MoIrAu (P21/m)
functional: MACE-MPA-0 (machine-learned potential)
V/N: 15.7 A^3/atom

Hg1 Mg1 S5 Zn3 (Imm2)
functional: PBEsol
V/N: 21.0 A^3/atom

Fe1 Ir2 W1 (P4/mmm)
functional: PBEsol
V/N: 13.4 A^3/atom

Cr2PdTe6 (P-31m), +1% uniaxial strain along [11-20]
functional: rev-vdW-DF2
V/N: 25.3 A^3/atom

C12 Y1 (Fm-3m)
functional: PBEsol
V/N: 7.0 A^3/atom

Al2 C4 Ti3 W3 (P3m1)
functional: r2SCAN
V/N: 12.2 A^3/atom

Al3 As2 B3 Sb4 (P3m1)
functional: HISS
V/N: 21.4 A^3/atom

CsCl-type neptunium arsenide
functional: PET-OMat-S (machine-learned potential)
V/N: 21.5 A^3/atom
experiment: NpAs (Fm-3m): volume 24.67 Å³/atom (diffraction)

Co6Ga5Ge (Cmmm), spins ferromagnetic
functional: PBEsol
V/N: 11.7 A^3/atom

Ga2InPAs2 (Imm2)
functional: GFN1-xTB (tight binding)
V/N: 24.0 A^3/atom

Ge6 Se5 Te1 (C2/m), at 1 GPa
functional: r2SCAN
V/N: 23.1 A^3/atom

La2Ag3AlSn4 (P-4m2)
functional: LDA
V/N: 23.1 A^3/atom

tin monosulfide (P2₁/m)
functional: r²SCAN+rVV10
V/N: 24.2 A^3/atom
experiment: SnS (Pnma): volume 24.19 Å³/atom (diffraction)

Ag4 In1 Sb1 Sn2 (I4/mmm)
functional: HSE06
V/N: 23.9 A^3/atom

Sc2Cr2CSi2 (C2/m), at 4 GPa
functional: PBEsol
V/N: 13.6 A^3/atom

Al2 O6 Pb1 Zr1 (R32)
functional: r2SCAN
V/N: 10.5 A^3/atom